First-principles data

WC-type HfS (P-6m2), -1.2% biaxial strain in the (11-20) plane by PBEsol → density of states within about 0.2 eV of the Fermi energy 0.070 states/eV per atom, strain-induced change in total energy 4.337 meV atom⁻¹, half-trace of the in-plane stress tensor (compression negative) -3.599 GPa
Ca2ScWS3O3 (P1) by r2SCAN (remark: doubtful: a missing or small moment may come from starting with too little spin, or none) → density of states within about 0.2 eV of the Fermi energy 0.298 states/eV per atom
HfIn (P21/m) by rMS-RPBEl → volume 22 Å³ per atom
CsLaS2 (R-3m) by HSE06 → calculated band gap Eg 3.4 eV
rhombohedral Sb2Te3 (R-3m), +2.4% shear strain between [1-100] and [11-20] by LDA (remark: without LO-TO splitting) → highest Γ-point phonon frequency 167 cm-1 [experiment: unstrained Sb2Te3 (rhombohedral, R-3m): highest zone-centre phonon 165 cm⁻¹ (Raman spectroscopy)]
SrCu3Zn2 intermetallic (P6/mmm), lattice fixed to that of SrRh3Zn2 by PBEsol+SOC → density of states within about 0.2 eV of the Fermi energy 0.361 states/eV per atom
SrLaAu2Sn2 intermetallic (C2/m) by HSE06 → density of states within about 0.4 eV of the Fermi energy 0.459 states/eV per atom
In2AlN3 (Cmc21) by HSE06 → calculated band gap Eg 2.1 eV